- Ru2CuZn (P4mm): GGA-PBEsol computed band-gap energy 0.00 eV
- AuCuF6 (R-3), +1.5% shear strain between [0001] and [11-20]: r2SCAN meta-GGA lowest optical phonon frequency at Γ (imaginary shown as negative) 73.95 cm^-1
- Pb2TiS3Se3 (P3m1): DFT-LDA volume per atom 22.1 Å3/atom
- silica (I4/m): GGA-PBEsol computed band-gap energy 6.27 eV [lab value: SiO2 (α-quartz, P3121): band gap 8.9 eV]
- IrPtNiSi3 (R3m), on the lattice of CoPtNiSi3: DFT-LDA computed band-gap energy 0.00 eV
- Ba2AuAs (Fm-3m): optB88-vdW volume per atom 31.5 Å3/atom
- NaAgF6 (R-3): GGA-PBEsol (remark: doubtful) directionally averaged hole effective mass (harmonic mean) 4.003 m0
- Al3B3P4As2 (P3m1): r²SCAN-L CBM effective mass 0.45 m0
- NaAg2ScCl6 (R-3), +2% uniaxial strain along [1-100]: GGA-PBEsol volume per atom 23.4 Å3/atom
- Sc4BiSb3Te4 (I4mm): GGA-PBEsol volume per atom 26.2 Å3/atom
- KMg4Sb3 (R-3m): evGW0@r²SCAN computed smallest direct gap 1.811 eV
- RhCo2Sn (P4/mmm): HSE06 hybrid DFT lowest optical phonon frequency at Γ (imaginary shown as negative) 127.6 cm^-1
- Sr4SbBiO (I4mm): GGA-PBEsol volume per atom 30.4 Å3/atom
- BaAgInSn2 (Imm2): HSE06 hybrid DFT volume per atom 28.8 Å3/atom
- Sb4AlP4As (I-4m2): PET-OMAD-S (machine-learned potential) E_f 0.26 eV per atom
- CMo2 (P-3m1): HSE06 hybrid DFT volume per atom 12.2 Å3/atom
- Mn3Pt (P63/mmc): MACE-MPA-0 (machine-learned potential) volume per atom 13.5 Å3/atom [lab value: Mn3Pt (Pm-3m): volume 14.08 Å³/atom (diffraction)]
- MnRhPtIn (F-43m): PET-OMat-S (machine-learned potential) lowest optical phonon frequency at Γ (imaginary shown as negative) 114.8 cm^-1
- TiTaPd2Si2 (Amm2), on the lattice of TiTaNi2Si2: MACE-MPA-0 (machine-learned potential) (remark: doubtful: it relaxed to a cell whose proportions differ from the given one's by over 8%; without LO-TO splitting) highest-frequency Γ mode without LO–TO splitting 414 cm^-1
- CuO (P42/mmc): r²SCAN+SOC density of states N(E) averaged over approximately EF ± 0.2 eV 0.536 states/eV per atom
- LuIn2AuO6 (P-1): MACE-MPA-0 (machine-learned potential) isotropic shear modulus μ (Hill approximation) 46.56 GPa, isotropic Young's modulus in the Voigt–Reuss–Hill (VRH) scheme 125.9 GPa, VRH Poisson's ratio 0.352, longitudinal wave velocity of the polycrystalline aggregate 4.781 km/s, speed of sound (shear waves, polycrystal) 2.286 km/s, Debye temperature (elastic) 325.5 K
- Y4Pt3Pd (P4/mmm): HSE06 hybrid DFT K0 111 GPa
- 3C-silicon carbide: PBEsol+D3(BJ) computed band-gap energy 1.41 eV [lab value: band gap 2.42 eV (2 K)]
- Hf3TiC2N2 (Cmmm): GGA-PBEsol density of states N(E) averaged over approximately EF ± 0.2 eV 0.279 states/eV per atom, isotropic shear modulus μ (Hill approximation) 199.3 GPa, isotropic Young's modulus in the Voigt–Reuss–Hill (VRH) scheme 477.4 GPa, VRH Poisson's ratio 0.198, longitudinal wave velocity of the polycrystalline aggregate 6.744 km/s, speed of sound (shear waves, polycrystal) 4.139 km/s
- ordered GeAs0.25P0.75 (I4mm): vdW-DF3-opt1 volume per atom 18.5 Å3/atom
- MgYAu2 (P63/mmc): r²SCAN+SOC volume per atom 20.9 Å3/atom
- TiNbO4 (I-4m2), -1% uniaxial strain along [001]: SevenNet-0 (machine-learned potential) energy relative to the unstrained structure 0.337 meV/atom, stress along the uniaxial loading direction (positive for tension) -0.839 GPa
- TaRh2 (P63/mmc): GGA-PBEsol density of states N(E) averaged over approximately EF ± 0.2 eV 0.867 states/eV per atom
- zircon-type lutetium phosphate (I41/amd), at 4 GPa: DD-RSH-CAM+SOC computed smallest direct gap 10.39 eV [lab value: LuPO4 (I41/amd) at ambient pressure: band gap 8.27 eV (approximate)]
- Ni7Cu (Fm-3m): SCAN magnetic moment per atom 0.57 μ_B/atom
- Hf2TiV6Mn3 (Immm): GGA-PBEsol K0 186 GPa
- scandium(III) selenide (R-3c): r2SCAN meta-GGA Debye temperature (elastic) 313.3 K